melilite-type CuSr2Si2O7, nitrogen at the oxygen position (N_O) (site 1 of 3), 3.57% N-doped / TPSSh / calculated E_LUMO − E_HOMO 1.449 eV / net spin magnetic moment per cell 5 μB / highest spin magnetic moment among all atomic sites 0.723 μB
Li2CrF6 (space group P42/mnm) / HLE16 (remark: doubtful) / calculated maximum gap around the Fermi energy 2.342 eV
orthorhombic CoZrGe(001) surface (space group Pnma), 10.7 Å slab / r²SCAN / calculated band gap 0.00 eV
rhombohedral SnK2TeO6 (space group R3), neutral tellurium self-interstitial (Te_i), 30-site supercell / HSE / calculated maximum gap around the Fermi energy 2.760 eV / calculated E_LUMO − E_HOMO 1.569 eV
orthorhombic Sb4SiSe4S4 (space group Imm2) / MACE-MPA-0 (machine-learned potential) (remark: doubtful: it relaxed to a cell whose proportions differ from the given one's by over 8%) / volume 29.0 A^3/atom
hexagonal Ag5Au (space group P-62m) / GGA-PBEsol / formation energy -0.02 eV/atom
tetragonal PtCo3Fe3Mn (space group P4mm), nickel at the manganese position (Ni_Mn), 1 out of 4 / GGA-PBEsol (remark: not the ground state) / density of electronic states g(E) within roughly 0.4 eV on either side of the Fermi level 1.268 states/eV per atom / spin polarisation of the electronic states near the Fermi level -11.28 % / net spin magnetic moment per cell 59.13 μB / highest spin magnetic moment among all atomic sites 2.933 μB
monoclinic Al3Ag8 (space group C2/m), neutral missing silver atom (V_Ag) (site 2 of 4), 33-atom cell, Al-rich growth conditions / r²SCAN / formation energy E_f 0.68 eV
orthorhombic ordered In0.5Ga0.5As (space group Pmm2), phosphorus at the arsenic position (P_As) (next to 3 Ga and 1 In), 1 out of 12 / r²SCAN / substitution energy 0.01 eV
rhombohedral HfCaN2 (space group R-3m) / MS0 / calculated band gap 0.90 eV
tetragonal LaSrSi4(100) surface (space group I-4m2), 4.4 Å slab / HSE / calculated band gap 0.00 eV
monoclinic SnGePbSi5 (space group Cm), neutral missing tin atom (V_Sn), 32-site supercell, all Δμ = 0 relative to the elemental phases / LDA (remark: doubtful: it includes the strain energy of another functional's geometry) / formation energy E_f 1.66 eV
BaIrIn2 (space group Cmcm), (001) surface, 8.1 Å film / GGA-PBEsol / specific surface energy 0.89 J/m²
hexagonal Ga6Ni4Ba (space group P-6m2), neutral missing gallium atom (V_Ga) (11-fold site), 33-site supercell, all Δμ = 0 relative to the elemental phases / GGA-PBEsol / formation energy E_f 2.31 eV
AgC4NH3I (space group P-1), neutral I vacancy, 60-atom cell / r2SCAN+D3(BJ) / calculated maximum gap around the Fermi energy 2.047 eV / calculated E_LUMO − E_HOMO 0.042 eV; vs experimental value: undoped AgC4NH3I (P-1): optical gap 2.92 eV (powder, diffuse reflectance)
orthorhombic Pd13Mo3 (space group Amm2), copper at the palladium position (Cu_Pd) (site 1 of 7), 1 out of 26 / r2SCAN+rVV10 / substitution energy 0.27 eV
tetragonal InNa4Br5(100) surface (space group I4/m), 14.4 Å slab / HSE / specific surface energy 0.14 J/m²
monoclinic Sn3F8 (space group P2_1/c), arsenic at the tin position (As_Sn) (6-fold site), 1 out of 12 / LDA / net spin magnetic moment per cell 0.998 μB
L21 GaCo2Cr / r²SCAN / unit cell dimension a 5.673 angstrom; vs experimental value: a = 5.805 Å
BaAuSbSe3 (space group P21/m), (010) surface, 6.1 Å film / r²SCAN / average nearest-neighbor distance 2.630 angstrom / geometric slab thickness excluding atomic radii 4.875 angstrom / smallest interatomic separation 2.443 angstrom
monoclinic ReMoS3Te (space group Pm), nanosheet, thickness of 3 layers / HSE06+D3(BJ) / calculated band gap 0.00 eV
Hg3Zn5FeSe9 (space group P3), far pair / PET-OMat-S (machine-learned potential) / pair binding energy (negative = bound) 0.090 eV
tetragonal GaPtV (space group I4mm), neutral missing gallium atom (Va_Ga), 27-site supercell / BEEF-vdW / density of electronic states g(E) within roughly 0.4 eV on either side of the Fermi level 0.620 states/eV per atom
orthorhombic Ge2Si2C (space group Imm2) / HSE / density of electronic states g(E) within roughly 0.4 eV on either side of the Fermi level 0.044 states/eV per atom